With HSE06, we obtain for PtGeS [No. 29] a calculated E$_{g}$ of 1.36 eV.

With r2SCAN+D3(BJ), we obtain for Hf$_{2}$TiS$_{4}$Se$_{2}$ [No. 8] (biaxial ε$_{∥}$ = +0.5%, (001) plane) a calculated E$_{g}$ of 0.54 eV.

Calculations on Fe$_{4}$Ni$_{5}$ [No. 87] with GGA-PBEsol yield a magnetic moment per atom of 1.49 Bohr magnetons per atom.

Calculations on SrCa4Mg [P4/mmm] with HSE06 yield a lowest Γ-point phonon frequency excluding acoustic modes (imaginary reported as negative) of 59.19 cm-1.

Calculations on LaAlS$_{3}$ [No. 167] with MN15 (remark: doubtful: the cells may differ in a second way, such as a distortion that only some of them made, so their differences needn't come from the stated change) yield a calculated E$_{g}$ of 4.15 eV.

With GGA-PBEsol, we obtain for Mn2Fe5Pt [Imm2] (remark: not the ground state) a cell volume per atom of 10.7 Å³ per atom.

Calculations on LaInS$_{2}$ [No. 166] (P = 1.5 GPa) with AM05 yield a hole effective mass (harmonic mean over directions) of 0.361 m0.

Calculations on MoAgCl$_{6}$ [No. 148] (-1% uniaxial deformation along [1-100]) with HISS yield a magnetic moment per atom of 0.12 Bohr magnetons per atom.

Calculations on Mg$_{2}$CdHgTe$_{4}$ [No. 82] (+3% equibiaxial strain in (001), other strain components zero) with PET-OMat-S (machine-learned potential) yield a total energy per atom referenced to zero strain of 13.58 meV per atom and a ⟨σ$_{∥}$⟩ (tension positive) of 1.903 GPa.

Calculations on Mn$_{2}$GeBr$_{6}$ [No. 162] (ordered P-31m structure with 67% unlike-atom pairs) with r2SCAN+rVV10 yield a maximum local spin moment of 4.509 Bohr magnetons.

With HSE06, we obtain for gamma-cesium lead iodide [No. 62] (biaxial ε$_{∥}$ = -0.75%, (001) plane) a calculated E$_{g}$ of 3.27 eV.

Calculations on TaNbCo$_{3}$Ni$_{3}$ [No. 38] with r²SCAN yield an aggregate compressional wave velocity V$_{P}$ of 5.566 km s⁻¹, a transverse acoustic velocity v$_{T}$ in polycrystalline form of 2.990 km s⁻¹ and a θ$_{D}$ from the mean sound velocity of 434.4 K.

Calculations on Sr$_{2}$LuNbO$_{6}$ [No. 12] with SCAN+rVV10 yield a calculated E$_{g}$ of 3.68 eV.

With SevenNet-l3i5 (machine-learned potential), we obtain for BaSr$_{3}$Pb$_{4}$Bi$_{4}$S$_{2}$ [No. 38] (remark: without LO-TO splitting) an ω$_{max}$(Γ) of 241 cm-1.

With HSE06@PBE, we obtain for sodium antimony disulfide [No. 12] (+3% equibiaxial strain in (001), other strain components zero) a calculated E$_{g}$ of 0.92 eV. Experiment gives NaSbS2 (C2/c) an optical gap of 1.73 eV (at room temperature, by diffuse reflectance, on a powder).

Calculations on Nb$_{3}$W$_{2}$Mo$_{3}$ [No. 71] (biaxial ε$_{∥}$ = +2%, (001) plane) with GGA-PBEsol yield a cell volume per atom of 16.5 Å³ per atom.

With r²SCAN, we obtain for Hg$_{3}$CdS$_{4}$ [No. 215] a cell volume per atom of 26.0 Å³ per atom.

With GGA-PBEsol, we obtain for Al$_{4}$As$_{3}$Sb [No. 24] a cell volume per atom of 24.4 Å³ per atom.

With r²SCAN, we obtain for rhombohedral YMn3Al3GaO12 [R-3, No. 148] (120-degree spin ordering) a maximum local spin moment of 3.277 Bohr magnetons and an energy relative to the ferromagnetically initialized state of -14.79 meV per Mn atom.

Calculations on lead sulfide [No. 186] (biaxial ε$_{∥}$ = -1%, (0001) plane) with r2SCAN0 yield a calculated E$_{g}$ of 1.74 eV. When unstrained PbS (Fm-3m) is measured, the band gap is 0.41 eV (powder, diffuse reflectance).

With HSE06, we obtain for a 2D sheet of WMoS$_{3}$Se (+1% in-plane uniaxial strain perpendicular to the shortest lattice vector) a calculated E$_{g}$ of 2.10 eV.

With GGA-PBEsol, we obtain for TiPt2Al4 [R-3m] (+0.75% biaxial strain in the (11-20) plane) a DOS near E$_{F}$ (about ±0.2 eV) of 0.573 states/eV per atom, a degree of spin polarisation around E$_{F}$ of 54.31 %, a maximum local spin moment of 0.491 Bohr magnetons, a total energy per atom referenced to zero strain of 1.321 meV per atom and a ⟨σ$_{∥}$⟩ (tension positive) of 1.925 GPa.

With HSE06, we obtain for InGaS$_{3}$ [No. 169] (P = 1.5 GPa) a relative volume change of -4.382 %.

With r2SCAN+rVV10, we obtain for Pb$_{5}$SnS$_{5}$Te [No. 156] (-1.5% equibiaxial strain in (0001), other strain components zero) a DOS near E$_{F}$ (about ±0.4 eV) of 0.055 states/eV per atom, a total energy per atom referenced to zero strain of 3.965 meV per atom and a ⟨σ$_{∥}$⟩ (tension positive) of -1.425 GPa.

Calculations on WMoO$_{6}$ [No. 160] with HSE06 yield a calculated E$_{g}$ of 3.34 eV.

Calculations on MnFePtNi [No. 47] (P = 4.5 GPa) with BLYP yield a DOS near E$_{F}$ (about ±0.4 eV) of 0.867 states/eV per atom and a maximum local spin moment of 3.143 Bohr magnetons.

Calculations on Ni$_{2}$Mo$_{3}$O$_{8}$ [No. 186] (+1% uniaxial deformation along [0001]) with r²SCAN (remark: doubtful: a label or description may not fit the structure that was computed) yield a unit-cell parameter a of 5.742 Å, a cell length c of 10.22 Å, a density ρ of 6.070 g/cm3, a mean nearest-neighbour (NN) spacing of 1.956 Å, a shortest Mo–X distance (X in the first shell) of 1.999 Å and a longest Mo–neighbour distance in the first coordination sphere of 2.067 Å. When unstrained Ni2Mo3O8 (P63mc) is measured, a = 5.747, c = 9.863 Å (15 K, neutron powder diffraction).

Calculations on Y$_{2}$Zr$_{2}$S$_{7}$ [No. 227] with MS0 yield a ΔH$_{f}$ of -1.81 eV/atom.

Calculations on Pd5Ni4 [Immm] (-1% uniaxial strain along [100]) with r²SCAN yield a longest Pd–neighbour distance in the first coordination sphere of 2.778 Å and a mean transverse normal strain of 0.350 %.

With HISS, we obtain for SrCd2Au2Al2 [R-3m] a lowest Γ-point phonon frequency excluding acoustic modes (imaginary reported as negative) of 47.23 cm-1.

With HSE06, we obtain for TaAg$_{3}$ [No. 225] an elastic stiffness coefficient c$_{13}$ of 142.4 GPa, an elastic stiffness coefficient c$_{33}$ of 151.4 GPa, an elastic stiffness coefficient c$_{44}$ of 99.79 GPa and a Poisson's ratio (Hill) of 0.385.

Calculations on Pb$_{5}$TeSe$_{4}$ [No. 12] (P = 3 GPa) with r²SCAN yield a calculated E$_{g}$ of 0.60 eV.